{"compound": "HgMnSSe", "space_group": "P3m1, #156", "method": "PBEsol", "remark": "not the ground state", "net spin moment [μ_B/atom]": 1.24}
{"compound": "CuS", "space_group": "P42/mmc", "system": "+3% uniaxial strain along [110]", "method": "r2SCAN+D4", "V/N [Å³ per atom]": 17.5, "experimental value": "unstrained CuS (P63/mmc): volume 17.01 Å³/atom (diffraction)"}
{"compound": "BaSrHfZrO6", "space_group": "Pmmm", "system": "+0.5% uniaxial strain along [001]", "method": "r2SCAN", "remark": "doubtful", "hole effective mass (harmonic mean over directions) [m_e]": 1.298}
{"compound": "InGaAl₂O₆", "space_group": "R3, #146", "system": "+3% uniaxial strain along [11-20]", "method": "r2SCAN", "calculated band-gap energy [eV]": 3.35}
{"compound": "ordered GaAs₀.₂₅Sb₀.₇₅", "space_group": "Cmmm, #65", "method": "r2SCAN", "V/N [Å³ per atom]": 22.2}
{"compound": "GeHf₂N₄", "space_group": "R3m, #160", "method": "PBEsol", "remark": "without LO-TO splitting", "highest optical phonon frequency at Γ [cm^-1]": 828}
{"compound": "GaAlO₃", "space_group": "R32, #155", "system": "R32 order with 75% unlike pairs", "method": "LDA", "remark": "doubtful: it includes the strain energy of another functional's geometry", "energy relative to the R-3 ordering [meV per atom]": 8.983}
{"compound": "Re₃Fe₃Pt₂", "space_group": "Amm2, #38", "method": "PBE", "net spin moment [μ_B/atom]": 0.42}
{"compound": "monoclinic hafnium(IV) oxide", "method": "r2SCAN", "remark": "doubtful: it includes the strain energy of another functional's geometry", "formation enthalpy [eV/atom]": -3.80, "experimental value": "formation enthalpy -1117.6 kJ/mol (monoclinic, 298 K, combustion calorimetry)"}
{"compound": "Sc₃Ti₂N₃O₄", "space_group": "I-4m2, #119", "method": "PBEsol", "V/N [Å³ per atom]": 11.2}
{"compound": "PdFeCo₃Ni₃", "space_group": "P4mm, #99", "method": "PBEsol", "electron spin polarization in an energy window around EF [%]": -70.19, "maximum site-projected spin moment [Bohr magnetons]": 2.709}
{"compound": "delta-WN", "space_group": "P-6m2", "method": "r2SCAN+rVV10", "V/N [Å³ per atom]": 10.1, "experimental value": "volume 10.23 Å³/atom (diffraction)"}
{"compound": "Fe (elemental iron)", "space_group": "Fm-3m, #225", "system": "+3% biaxial strain in the (110) plane", "method": "PBEsol", "electronic DOS in a window of about ±0.2 eV centered on the Fermi energy [states/eV per atom]": 1.664, "mean Fermi velocity ⟨vF⟩ [10⁵ m/s]": 3.643, "electron spin polarization in an energy window around EF [%]": 3.83, "maximum site-projected spin moment [Bohr magnetons]": 0.858, "experimental value": "unstrained Fe (γ (fcc), Fm-3m): ordered moment 0.7 μB (for Fe, approximate, metastable γ-Fe at low temperature)"}
{"compound": "Ca2Bi2Se5", "space_group": "P-3m1", "method": "r2SCAN+rVV10", "electron effective mass [m_e]": 0.24}
{"compound": "BiTaSe₄", "space_group": "P-6m2, #187", "system": "+1.5% biaxial strain in the (0001) plane", "method": "PBE+D3(BJ)", "calculated band-gap energy [eV]": 0.00}
{"compound": "Pb2SnTi3O9", "space_group": "P4/mmm", "system": "at 8 GPa", "method": "LDA", "V/N [Å³ per atom]": 11.3}
{"compound": "TaNb₃V₂N₆", "space_group": "P3m1, #156", "system": "-0.75% biaxial strain in the (0001) plane", "method": "r2SCAN", "unit cell dimension a [Å]": 2.870, "c [Å]": 16.85, "mass per unit volume [g/cc]": 8.923, "mean distance to the closest neighbouring atom [Å]": 2.162, "minimum first-shell distance around Ta [Å]": 2.199, "maximum first-shell Ta–neighbour separation r_max [Å]": 2.200}
{"compound": "FePdB", "space_group": "Cm, #8", "system": "on the lattice of FeNiB", "method": "PBE", "net spin moment [μ_B/atom]": 0.60}
{"compound": "CuHgI₄", "space_group": "P-4m2, #115", "method": "PBE+D3(BJ)", "formation enthalpy [eV/atom]": -0.45}
{"compound": "ordered Ge₀.₅Si₂.₅N₄", "space_group": "R-3m, #166", "method": "PBE0@PBE", "calculated min. direct gap [eV]": 4.331}
{"compound": "parascandolaite (potassium trifluoromagnesate)", "system": "+3.6% biaxial strain in the (001) plane, other dimensions held", "method": "PBE0@PBE", "calculated min. direct gap [eV]": 9.736}
{"compound": "ordered Ga₀.₅Al₀.₅N", "space_group": "P2/m, #10", "method": "HSE06@PBE", "calculated band-gap energy [eV]": 2.99}
{"compound": "HfGeO₄ (hafnium germanate)", "space_group": "Cmmm, #65", "system": "+3.6% shear strain between [001] and [100]", "method": "PBEsol", "mean distance to the closest neighbouring atom [Å]": 1.941, "minimum first-shell distance around O [Å]": 1.898, "maximum first-shell O–neighbour separation r_max [Å]": 2.100}
{"compound": "Pt₂Pd₃Ge₂Si₃", "space_group": "P3m1, #156", "method": "PBEsol", "electronic DOS in a window of about ±0.2 eV centered on the Fermi energy [states/eV per atom]": 0.399}
{"compound": "ordered PbS₀.₅Se₀.₅", "space_group": "P4/nmm, #129", "method": "r2SCAN+rVV10", "calculated band-gap energy [eV]": 0.60, "experimental value": "PbS0.5Se0.5 (alloy, Fm-3m): band gap 0.33 eV (300 K)"}
{"compound": "Pb5S4Se", "space_group": "I4/mmm", "method": "PBE", "V/N [Å³ per atom]": 28.1}
{"compound": "Mn₆ZnSnC₂", "space_group": "P4/mmm, #123", "method": "PBEsol", "V/N [Å³ per atom]": 11.1}
{"compound": "Ag2TaNbO6", "space_group": "R3", "system": "at 6 GPa", "method": "PBE", "electron effective mass [m_e]": 0.45}
{"compound": "AlSb₂PTe₅", "space_group": "P-3m1, #164", "system": "P-3m1 order with 0% unlike pairs", "method": "r2SCAN+rVV10", "calculated band-gap energy [eV]": 0.00}
{"compound": "Sn₂ZrHfO₆", "space_group": "R3m, #160", "method": "PBE0", "calculated band-gap energy [eV]": 4.37}
{"compound": "VWO₅", "space_group": "I4mm, #107", "method": "LDA", "remark": "doubtful: it includes the strain energy of another functional's geometry", "formation enthalpy [eV/atom]": -2.36}
{"compound": "WSe₂ (tungsten(IV) selenide)", "system": "sheet", "method": "PBEsol", "mean distance to the closest neighbouring atom [Å]": 2.535, "thickness d from the bottommost to the topmost atom [Å]": 3.764, "unit cell dimension a [Å]": 3.251, "lattice parameter b [Å]": 5.880, "average distance from the Se site to its 3 nearest neighbors [Å]": 2.560}